Calculated properties

| compound | symmetry | system | expt. | theory | remark | result |
|---|---|---|---|---|---|---|
| tetragonal Sc4Zr2Cu8Be12Zn3 | I4/mmm | - | - | DFT-LDA | - | incompressibility 133 GPa |
| orthorhombic Cu2NiIn | Pmmn | - | - | r2SCAN meta-GGA | - | ρ 9.37 g/cc; energy relative to competing phases 81 meV per atom; E_coh 3.74 eV per atom; N(E_F) 0.36 per eV per atom |
| tetragonal MgS | P4/m | - | MgS (Fm-3m): volume = 17.61 Å³/atom (diffraction) | r2SCAN meta-GGA | - | cell volume per atom 18.2 Å³/atom |
| HfP2S6 | R3 | - | - | r2SCAN meta-GGA | - | E_form -0.79 eV per atom |
| trigonal Pd3Cu | P-3m1 | - | - | r2SCAN meta-GGA | the magnetic order is undecided | magnetic moment 0.12 Bohr magnetons per atom |
| monoclinic PrCoSn2 | P21/m | (1 0 0) surface | - | r2SCAN meta-GGA | on (100), N next to Pr, H to Pr and Sn | r²SCAN barrier height E_b for dissociative chemisorption of gaseous NH3 0.21 eV; NH3 dissociation barrier relative to the adsorbed molecule at the r2SCAN level 1.09 eV; r²SCAN transition state energy for dissociative chemisorption of NH3 0.21 eV; r²SCAN co-adsorption energy of adjacent NH3 fragments -0.66 eV |
| MnCoPtSn | P42/mmc | - | - | r2SCAN meta-GGA | - | largest atomic magnetic moment 3.87 μ_B; magnetization 1.05 T; absolute value of the spin polarization at E_F 35 %; magnetic energy difference ΔE = E_other − E_FM (lowest-energy other order) 98 meV per magnetic atom |
| Y6Zr3N8F2 | P-1 | - | - | r2SCAN+rVV10 | - | E_form -2.19 eV per atom |